DFT results

Q: What does r2SCAN+rVV10 give for Rb₃Ag₂Br₇ in #139?
A: The Bader partial charge averaged over Rb sites is 0.87 e, the Bader partial charge averaged over Ag sites is 0.65 e and the Bader partial charge averaged over Br sites is -0.56 e.

Task: estimate the r2SCAN meta-GGA result for InSbO3 in R3m.
Answer: ab-plane effective electron mass 0.45 m_0 and electron effective mass along c 0.60 m_0

In the lab, MnO2 (rutile, P42/mnm) shows an ordered moment of 2.34 μB (for Mn, neutron scattering).
Q: What does r2SCAN+U give for ramsdellite MnO2 in Pnma?
A: The maximum local spin magnetic moment μ_spin within a sphere is 2.59 μ_B, the avg. spin splitting (VBM − 1 eV to VBM) is 0.028 eV and the avg. spin splitting (CBM to CBM + 1 eV) is 0.024 eV.

Q: What does r2SCAN meta-GGA give for MgNi₂P in #63?
A: The main component Vzz of the EFG tensor at Mg is 0.48 ×10²¹ V/m², the EFG asymmetry (Mg) is 0.11, the abs(CQ) for Mg is 2.30 MHz, the max. NQR freq. (Mg) is 0.689 MHz, the main component Vzz of the EFG tensor at Ni is -1.72 ×10²¹ V/m² and the EFG asymmetry (Ni) is 0.45.

Q: What does r2SCAN+rVV10 give for Li₃BaSb₂ in #12?
A: The main component Vzz of the EFG tensor at Ba is 2.12 ×10²¹ V/m², the EFG asymmetry (Ba) is 0.67, the abs(CQ) for Ba is 12.1 MHz and the max. NQR freq. (Ba) is 6.49 MHz.

Q: What does r2SCAN+U give for yavapaiite-type BaMo(PO₄)₂?
A: The me* is 8.80 m_0.

Task: estimate the r2SCAN meta-GGA result for Ca2Rh4Sb3As in P-4m2.
Answer: average Bader volume of Ca 14.3 Å3, average Bader volume of Rh 21.6 Å3, average Bader volume of Sb 23.4 Å3 and average Bader volume of As 20.0 Å3

Task: estimate the r2SCAN meta-GGA result for BiCoSe in #31.
Answer: magnitude of ms(Co) with SOC 0.62 μ_B